DFT results

As measured, Ti2O3 (R-3c) has a formation enthalpy of -1535.5 kJ/mol, or -3.1829 eV/atom (298 K). According to GGA-PBE, Th2S3-type titanium(III) oxide in Pnma has a formation energy of -2.8 eV/atom.
At the r²SCAN level, Mn3Rh4Ge in I4/mmm shows a formation energy of -0.5 eV/atom.
In experiments on Ca(OH)2 (P-3m1), the formation enthalpy is -986.1 kJ/mol (298.15 K, assessed experimental reference value). According to r²SCAN+D3, Ca(OH)2 in P-3m1 has a formation energy of -2.1 eV/atom.
At the r²SCAN level, AgTe3 in P2_1/c shows a formation energy of 0.0 eV/atom.
According to GGA-PBE, Zr2TiAl2Si4 in Cmcm has a formation energy of -0.6 eV/atom.
According to r²SCANh, thortveitite-type cadmium pyroarsenate in C2/m has a formation energy of -1.4 eV/atom.
According to r²SCAN, CaSc2ZrN4 in I4/mmm has a formation energy of -1.9 eV/atom.
According to r²SCAN, Mn2TlAsS in I4mm has a formation energy of -0.6 eV/atom.
Experiment gives NaOH (Cmcm) a formation enthalpy of -427 kJ/mol (298 K). At the GGA-PBE level, NaOH in R-3 shows a formation energy of -1.3 eV/atom.
According to r²SCAN+rVV10, RbCoMn3O8 in R3m has a formation energy of -2.0 eV/atom.
At the r²SCAN+U level, Mn(OH)Cl in P6_3mc shows a formation energy of -1.6 eV/atom.
At the r²SCAN level, Ca5IrCd4 in P-1 shows a formation energy of -0.3 eV/atom.
According to r²SCAN, Mn2Ge in F-43m has a formation energy of 0.0 eV/atom.
At the r²SCAN level, Pb2AlTaO6 in Fm-3m shows a formation energy of -2.4 eV/atom.
According to r²SCAN+U, Cr(SeO4)F in P4/n has a formation energy of -1.6 eV/atom.
At the r²SCAN level, GdBi2O4F in P4/mmm shows a formation energy of -2.3 eV/atom.